Computed values

defect chalcopyrite ZnIn₂Se₄; PET-OMAD-S (machine-learned potential); second-order elastic constant C44: 24.58 GPa; Poisson's ratio (Voigt–Reuss–Hill average): 0.270; longitudinal sound velocity vl (polycrystalline): 3.222 km s⁻¹; transverse wave speed cT in a polycrystalline solid: 1.807 km s⁻¹; ΘD (elastic): 201.0 K
MnP-type NiSi [Pnma], at 5 GPa; DFT-PBE; density of states N(E) averaged over approximately EF ± 0.2 eV: 0.271 states/eV per atom
gamma-P₃N₅ [Imm2]; DFT-PBE; calculated minimum direct band gap: 3.276 eV
Ag₃SCl [R3]; PET-MAD-S 1.6 (machine-learned potential) (remark: without LO-TO splitting); ω_max(Γ): 281 cm^-1
BiTiO3 [Pm-3m], at 4 GPa; DFT-r2SCAN; lattice parameter a: 3.917 Å; density ρ: 8.424 g cm⁻³; avg. NN distance rNN: 2.121 Å; minimum distance from Bi to its nearest neighbors: 2.770 Å; distance from bismuth to the furthest atom in its first coordination sphere: 2.770 Å; volume change: -1.959 %
berlinite-type GaPO₄; PBE+D3(BJ); volume per atom: 12.8 Å³/atom; vs observed: volume = 12.74 Å³/atom (293 K, diffraction)
Sc3Ga2N5 [I4/mmm], +1% biaxial strain in the (100) plane; DFT-PBEsol; volume per atom: 10.7 Å³/atom
ordered Ga₀.₅Al₀.₅As₀.₅P₀.₅ [Cm], +1.5% strain applied along the [100] axis; DFT-PBEsol; mh* (harmonic average over directions): 0.227 m0; E_strained − E_unstrained: 1.777 meV per atom; σ_uniaxial (tensile > 0): 1.771 GPa